Simulation summary

compound, space group, case, functional, result, observed
BaSrMgTeO6, F-43m, -, DFT-HSE06, calculated direct gap E_g^dir 4.34 eV; volumetric mass density 6.08 g/cm3; ΔE vs. competing phases 10 meV/atom, -
LaCuSbO, #129, -, isotropic Eliashberg theory in r²SCAN, T_c obtained from the isotropic Eliashberg equations with the r²SCAN functional 0.7 K, -
Hf3ZrN4, P63/mmc, -, "the Boltzmann equation for a metal (on r²SCAN's electron-phonon coupling, with PBEsol's spin-orbit correction)", "electron MFP at room temperature (r²SCAN, incl. SOC correction if any) 4.8 nm; resistivity due to electron-phonon scattering at room temperature 47.21 uOhm cm; 300 K resistivity of 8-nm-wide square nanowires from r2SCAN, corrected for spin-orbit interaction where applicable 46.1 uOhm cm; r2SCAN Drude scattering time τ of electrons at room temperature, including any SOC correction 6.7 fs; resistivity anisotropy ρ_max/ρ_min (r2SCAN, with any spin-orbit correction) 1.85; r2SCAN electron-phonon resistivity at room temperature in the lowest-resistivity direction, including any SOC correction 32.73 uOhm cm", -
Tl3F5, #62, -, "r²SCAN0, of the electrons alone, at long wavelengths", birefringence Δn 0.030; refraction index 1.781, -
Y2MgGa2, #127, -, isotropic Eliashberg theory in r²SCAN, superconducting critical temperature T_c from the isotropic Eliashberg equations 0.2 K, -
Sb(N3)Cl4(011) slab, #14, -, r²SCAN+rVV10, specific surface energy 0.10 J/m², -
Th2Al2C3, Pnnm, (100) surface, DFT-PBEsol, work function Φ 3.46 eV, -
rock salt lithium chloride, -, -, DFT-r2SCAN, magnetic moment per atom 0.00 μ_B/atom, -
matsubaraite (Sr4Ti5Si4O22), #12, -, DFT-HSE06, calculated bandgap 3.58 eV, -
KCu2VSe4, #40, -, r²SCAN+rVV10, calculated bandgap 0.98 eV, -
NaPd3Si2, #44, -, DFT-r2SCAN, "Drude plasma frequency calculated with r2SCAN 3.11 eV; r2SCAN square-wire resistivity ρ (w = 8 nm, T = 300 K) 52.1 uOhm cm; r2SCAN electron-phonon resistivity at 77 K in the Ziman approximation 4.42 uOhm cm; Drude mean free time of electrons at room temperature from the r2SCAN functional 18.0 fs; temperature coefficient of the phonon-limited resistivity at room temperature in r2SCAN 0.371 % per K; resistivity anisotropy ρ_max/ρ_min (r2SCAN) 1.07", -
PbGe3(111) slab, #115, -, DFT-r2SCAN, work function Φ 3.95 eV, -
wurtzite cadmium monoxide, -, -, Boltzmann equation in r²SCAN, "fraction of the phonon thermal conductivity carried by interband tunneling at room temperature (r2SCAN BTE) 0.59 %; lattice thermal conductivity anisotropy ratio κ_max/κ_min at room temperature (BTE, r2SCAN) 1.46; lattice thermal conductivity along the least conductive direction at room temperature (BTE, r2SCAN) 11.97 W/(m K); mean phonon Γ/ω at room temperature (r2SCAN BTE) 1.43 %; avg. lattice thermal conductivity (LTC) at room temperature with the r2SCAN meta-GGA 13.79 W/(m K)", -
LiTiGa6, P4/mmm, -, DFT-r2SCAN, volume per atom 15.5 Å3/atom, -
LaAl3Br12, #152, -, a fit to the RPA's screening (on r²SCAN's bands), reciprocal screening length 1.13 Å⁻¹, -
Ti2ZnAl, #123, -, DFT-r2SCAN, volume per atom 15.8 Å3/atom, -
TaWC, #156, -, DFT-r2SCAN, shear modulus μ 173 GPa; E 434 GPa, -
Sc11Ge10, #139, -, "r²SCAN, from the optical spectrum", Drude plasma energy ħω_p 1.32 eV, -
K2MnCr2S6, #8, temperature: 300, Boltzmann equation in r²SCAN, mean phonon Γ/ω at room temperature (r2SCAN BTE) 1.21 %; fraction of the phonon thermal conductivity carried by interband tunneling at room temperature (r2SCAN BTE) 5.77 %, -
Gd3YO6, #148, -, Boltzmann equation in r²SCAN, fraction of the phonon thermal conductivity carried by interband tunneling at room temperature (r2SCAN BTE) 3.68 %; mode-averaged phonon linewidth normalized by frequency at room temperature with the r2SCAN meta-GGA 1.7 %, -
La3SbSe2, #12, -, DFT-r2SCAN, smallest principal plasma frequency ħω_p 3.38 eV; median-to-maximum ratio of the plasma frequencies along the three principal axes 0.93; planar-surface α_s 58 %; light transmittance τ_v of a layer of thickness 10 nm under daylight illumination 57 %; negative of the ratio of the real to the imaginary part of the permittivity at 633 nm 0.00; reflectance R at λ = 633 nm 21 %, -
C3A, #148, -, DFT-HSE06, volume per atom 13.8 Å3/atom, Ca3Al2O6 (Pm-3m): volume 13.43 Å³/atom (diffraction)
Cu3Mg2SbO6, #167, -, Boltzmann equation in r²SCAN, "fraction of the phonon thermal conductivity carried by interband tunneling at room temperature (r2SCAN BTE) 2.88 %; lattice thermal conductivity anisotropy ratio κ_max/κ_min at room temperature (BTE, r2SCAN) 1.30; lattice thermal conductivity along the least conductive direction at room temperature (BTE, r2SCAN) 13.67 W/(m K); mean phonon Γ/ω at room temperature (r2SCAN BTE) 1.15 %; average lattice thermal conductivity at room temperature from the Boltzmann transport equation with r2SCAN 15.03 W/(m K); average lattice thermal conductivity at room temperature for a grain size of 20 nm (r2SCAN) 4.78 W/(m K)", -
Hf3Ga2, #127, -, DFT-PBEsol, volumetric mass density 12.00 g/cm3; ΔE vs. competing phases 6 meV/atom; density of states at the Fermi level 1.04 per eV per atom, -